Computed values

We ran HSE on Ag2SnSe2S [Cmc21] and found that its calculated lowest direct bandgap is 0.88 eV and its calculated band gap with SOC is 0.80 eV.
We ran HSE on majindeite (Mg2Mo3O8) and found that its calculated lowest direct bandgap is 3.04 eV and its crystallographic density D_x is 5.46 g/cm³.
When Tl3ScIn2Se6 [P-3m1] is calculated with HSE, the calculated lowest direct bandgap is 1.46 eV and the calculated band gap with SOC is 0.65 eV.
We ran r2SCANh on Mg5HfNb5BO21 [Cc] and found that its calculated lowest direct bandgap is 4.13 eV, its crystallographic density D_x is 4.33 g/cm³ and its energy above the lowest-energy combination of other phases is 120 meV/atom.
When GaAlN2 [Pmc21] is calculated with HSE, the calculated lowest direct bandgap is 4.38 eV and the calculated band gap with SOC is 4.37 eV.
When La6PtBr10 [P-1] is calculated with HSE, the calculated lowest direct bandgap is 0.71 eV and the calculated band gap with SOC is 0.71 eV.
We ran HSE06+D3 on chalcopyrite InAlAs2 [I-42d] and found that its calculated lowest direct bandgap is 1.85 eV, its calculated band gap with SOC is 1.74 eV, its crystallographic density D_x is 4.95 g/cm³ and its energy above the lowest-energy combination of other phases is -1 meV/atom.
When Cr2(CN2)3 [R-3c] is calculated with HSE, the calculated lowest direct bandgap is 3.07 eV.
We ran HSE on NaSr3SiS3 [Pban] and found that its calculated lowest direct bandgap is 1.76 eV and its calculated band gap with SOC is 1.53 eV.
When CuTcO4 [P3121] is calculated with HSE, the calculated lowest direct bandgap is 2.11 eV.
We ran HSE on LiTa(BO3)2 [R-3] and found that its calculated lowest direct bandgap is 5.77 eV and its calculated band gap with SOC is 5.69 eV.
We ran HSE on RbBr3 [Pnma] and found that its calculated lowest direct bandgap is 3.36 eV and its calculated band gap with SOC is 3.19 eV.
When TlYTeSe [R-3m] is calculated with HSE, the calculated lowest direct bandgap is 2.19 eV and the calculated band gap with SOC is 1.24 eV.
When Ta3Sb5O16 [P1] is calculated with r²SCAN, the calculated lowest direct bandgap is 3.28 eV.
When LuAgSi2O6 [C2/c] is calculated with HSE, the calculated lowest direct bandgap is 4.54 eV, the calculated band gap with SOC is 4.36 eV, the crystallographic density D_x is 5.73 g/cm³ and the energy above the lowest-energy combination of other phases is 26 meV/atom.
We ran HSE on KDySe2 [R-3m] (remark: 4f levels left out) and found that its calculated lowest direct bandgap is 3.58 eV and its calculated band gap with SOC is 2.54 eV.
When KNa2Cu2AgP2 [C2/m] is calculated with r²SCAN, the calculated lowest direct bandgap is 0.75 eV.
When Ra2Pa2O7 [Cmcm] is calculated with HSE, the calculated lowest direct bandgap is 4.37 eV.
We ran HSE on Ba2La3Ti3NbO15 [P3c1] and found that its calculated lowest direct bandgap is 4.51 eV, its crystallographic density D_x is 6.13 g/cm³ and its energy above the lowest-energy combination of other phases is 18 meV/atom.
We ran r²SCAN on CsAlW2O8 [Cmcm] and found that its calculated lowest direct bandgap is 3.15 eV.
When Li4Cd2Si2TeSe7 [Pm] is calculated with HSE06+D3, the calculated lowest direct bandgap is 2.61 eV, the calculated band gap with SOC is 2.53 eV, the crystallographic density D_x is 4.41 g/cm³ and the energy above the lowest-energy combination of other phases is 13 meV/atom.
We ran HSE on HgBeTe2 [I-42d] and found that its calculated lowest direct bandgap is 1.90 eV.
We ran r²SCAN on Be2GeSiN4 [I-4] and found that its calculated lowest direct bandgap is 4.16 eV.
In experiments on Li2ZrO3 (C2/c), the smallest direct gap is 5.5 eV (powder, UV-vis diffuse reflectance). We ran HSE on monoclinic Li2ZrO3 and found that its calculated lowest direct bandgap is 5.52 eV and its calculated band gap with SOC is 5.52 eV.
We ran HSE on NaZr2N3 [I4/mmm] and found that its calculated lowest direct bandgap is 2.42 eV and its calculated band gap with SOC is 2.38 eV.
When KCu2BS3 [Pnma] is calculated with HSE06+D3, the calculated lowest direct bandgap is 2.83 eV, the crystallographic density D_x is 3.59 g/cm³ and the energy above the lowest-energy combination of other phases is 51 meV/atom.
We ran HSE on VIO5 [P21] and found that its calculated lowest direct bandgap is 3.75 eV.
When ScOI [P4/m] is calculated with HSE, the calculated lowest direct bandgap is 3.63 eV and the crystallographic density D_x is 3.09 g/cm³.
We ran HSE on Na2O [Fm-3m] and found that its calculated lowest direct bandgap is 3.54 eV.
When NaLiZnGa2Te5 [P212121] is calculated with HSE, the calculated lowest direct bandgap is 2.03 eV.
We ran HSE on Cs2InIrTe2Se2 [R-3m] and found that its calculated lowest direct bandgap is 1.21 eV and its calculated band gap with SOC is 0.85 eV.
We ran HSE on Gd(CN2)F [Pnma] and found that its calculated lowest direct bandgap is 4.76 eV.